Calculated properties

Crystal; Symmetry; System; expt.; Method; Remark; Result
L12 FePd₃; Pm3̄m, no. 221; -; ordered moment = 2.73 μB (AuCu3 type, for Fe, literature value, atomic order possibly incomplete); GGA-PBE; -; "DOS within ~0.2 eV of EF 0.851 states/eV per atom; mean carrier speed at the Fermi energy 3.098 10⁵ m/s; near-EF spin polarization -46.78 %; largest atomic spin magnetic moment 3.304 Bohr magnetons"
tetragonal NbO₆Sr₂Ti; P4/mmm, no. 123; at 4 GPa; -; GGA-PBEsol; -; calculated band gap 0.0 eV
orthorhombic BrCd₄PTe₂; Pmm2, no. 25; +2.4% uniaxial strain along [100]; -; GLLB-SC; -; calculated band gap 1.0 eV
HfO2; Pca21; -0.75% biaxial strain in the (001) plane; unstrained HfO2 (P21/c): volume = 11.53 Å³/atom (diffraction); GGA-PBE; -; average volume per atom 11 Å³/atom
PbLa2TiO6; R-3; -; -; GGA-PBE; -; Debye temperature derived from elastic moduli 330.5 K
Zr3Ge3N8; R3; -; -; GGA-PBE; -; "calculated density 5.195 g/cc; mean nearest-neighbor separation 1.914 Å; lattice constant a 10.08 Å; c lattice constant 6.577 Å; average distance from the Zr site to its 4 nearest neighbors 2.059 Å"
MoSe2; -; sheet; -; DFT-LDA; -; average in-plane Young's modulus Y2D 116.6 N/m
B2 CoFe; Pm-3m; -; -; EAM (force field); without LO-TO splitting; ω_max(Γ) 289 cm-1
orthorhombic NiPdSi; Amm2, no. 38; -; -; PET-OMat-S (machine-learned potential); -; formation energy per atom -0.6 eV/atom
trigonal Ga₇InSe₅Te₃; P3m1, no. 156; +2.25% shear strain between [11-20] and [0001]; -; PBE+D3(BJ); doubtful: the gap is so narrow that the bands may be inverted; CBM effective mass 0.07 m0
trigonal AgAuCuSn; P3m1, no. 156; -2% biaxial strain in the (0001) plane; -; GGA-PBEsol; doubtful; strain energy per atom 6.832 meV/atom
hcp Rh; P6₃/mmc, no. 194; -; Rh (Fm-3m): volume = 13.75 Å³/atom (diffraction); GGA-PBE; -; average volume per atom 14 Å³/atom
fluorite-type Al₂Cu; -; -; -; PET-OMat-S (machine-learned potential); -; wavenumber of the lowest-lying optical phonon at the Brillouin zone centre (negative if imaginary) 255.8 cm-1
tetragonal C₂Cd₂Co₃Ni₃; P4mm, no. 99; -; -; DFT-LDA; -; net spin moment 0.0 Bohr magnetons per atom
rhombohedral ordered Hf₀.₄Ti₀.₆N; R3̄m, no. 166; -0.5% uniaxial strain along [0001]; -; MACE-MPA-0 (machine-learned potential); -; "strain energy per atom 0.278 meV/atom; uniaxial stress (tension positive) -1.697 GPa"
rhombohedral GeMg₂S₆Ti; R3, no. 146; -; -; MACE-MPA-0 (machine-learned potential); -; formation energy per atom -0.9 eV/atom
SnC2O6; C2; -; -; GGA-PBEsol; -; CBM effective mass 0.66 m0
trigonal Au₂CoIn; P3m1, no. 156; -; -; SevenNet-l3i5 (machine-learned potential); -; average volume per atom 17 Å³/atom
monoclinic Cl₄Hf; P2/c, no. 13; -1% uniaxial strain along [100]; unstrained Cl4Hf (P2/c): volume = 27.35 Å³/atom (diffraction); PBE+D3(BJ); -; average volume per atom 27 Å³/atom
hcp Mg; P63/mmc; started as hcp; bulk modulus = 35.6 GPa (experimental value quoted from the AIP Handbook); GGA-PBEsol; -; compression modulus 38 GPa
trigonal Al₂InN₆Sc₃; P3m1, no. 156; at 4 GPa; -; GGA-PBEsol; -; "lattice constant a 3.073 Å; c lattice constant 15.06 Å; calculated density 5.226 g/cc; mean nearest-neighbor separation 2.154 Å; minimum distance from Sc to its nearest neighbors 2.176 Å; longest center-to-vertex distance in the Sc coordination polyhedron 2.201 Å"
1T-VTe2; P-3m1; on the lattice of PtTe2; -; DFT-LDA; -; "DOS within ~0.2 eV of EF 1.353 states/eV per atom; near-EF spin polarization 69.74 %; largest atomic spin magnetic moment 1.480 Bohr magnetons"
hexagonal MgS; P6₃mc, no. 186; -0.75% biaxial strain in the (11-20) plane; unstrained MgS (Fm-3m): volume = 17.61 Å³/atom (diffraction); GGA-PBEsol; -; average volume per atom 22 Å³/atom
Ge9Si7; P3m1; +1.5% biaxial strain in the (10-10) plane; -; GFN1-xTB (tight binding); doubtful: the gap is so narrow that the bands may be crossed or inverted; calculated smallest direct gap 0.545 eV
hexagonal Au₂InMgSn; P6̄m2, no. 187; -; -; MACE-MPA-0 (machine-learned potential); -; wavenumber of the lowest-lying optical phonon at the Brillouin zone centre (negative if imaginary) 30.50 cm-1
fcc Ni; -; -; ordered moment = 0.62 μB (for Ni, neutron scattering); r²SCAN; -; "DOS within ~0.2 eV of EF 1.220 states/eV per atom; mean carrier speed at the Fermi energy 3.574 10⁵ m/s; near-EF spin polarization -76.84 %; largest atomic spin magnetic moment 0.821 Bohr magnetons"
wurtzite CdS; P63mc; +2.4% biaxial strain in the (0001) plane, other dimensions held; -; Stillinger-Weber (force field); -; "strain energy per atom 13.16 meV/atom; mean in-plane stress σ∥ (positive = tensile) 3.388 GPa"
1T-HfS₂; -; +2% uniaxial strain along [1-100], other dimensions held; unstrained HfS2 (P-3m1): band gap = 1.96 eV; HSE06@PBE; -; calculated band gap 1.8 eV
hexagonal AlInO₂Ti₄; P6̄m2, no. 187; +1.6% biaxial strain in the (10-10) plane; -; CHGNet 0.3.0 (machine-learned potential); -; "strain energy per atom 2.559 meV/atom; mean in-plane stress σ∥ (positive = tensile) 1.804 GPa"
tetragonal O₅VW; I4mm, no. 107; -; -; GGA-PBE; -; DOS within ~0.2 eV of EF 0.335 states/eV per atom
orthorhombic AlAs₃Ga₅P₃; Pmm2, no. 25; -2% uniaxial strain along [001]; -; GGA-PBE; -; harmonic mean of the directional hole effective masses 0.174 m0
eta2-AlCu; C2/m, no. 12; started as C2/m; -; GGA-PBEsol; -; minimum distance from Cu to any other atom 2.381 Å